compound  symmetry  case  experiment  method  result
InSnF7  P21  -  -  r2SCAN+rVV10  conduction-band effective mass 0.45 mₑ
GeO2, doped with 10^17 cm⁻³ Al, grown at 900 °C with anion share 1  -  -  -  VASP (PBEsol with hybrid band edges)  acceptor energy level 0.313 eV
delafossite CuScO2  R-3m  -  volume 12.75 Å³/atom (diffraction)  HSE06  volume per atom 12.8 Å3/atom
NpHg2Cd2  C2/m  -  -  r2SCAN  heat of formation -0.17 eV/atom
Tl3SbS4(100)  I-43m  -  -  HSE06, with the vacuum from r2SCAN+rVV10  HSE06 ionisation potential (IP) for the lowest-energy facet 5.89 eV; electron affinity (EA) from the HSE06 hybrid functional 4.03 eV
LaPtGeSi2  Imm2  (100) surface  -  BEEF-vdW, on RPBE's structures  BEEF-vdW hydrogen adsorption energy E_ads 0.09 eV; CH3 adsorption energy (BEEF-vdW) 0.71 eV; BEEF-vdW adsorption energy difference E_ads(H) − E_ads(CH3) -0.61 eV
Sr2HfSiO6  Fm-3m  -  -  r2SCAN+rVV10  STH binding energy 0.23 eV; depth of the hole polaron level 1.21 eV
YbNiGa  Pnma  -  -  r2SCAN  volume per atom 17.4 Å3/atom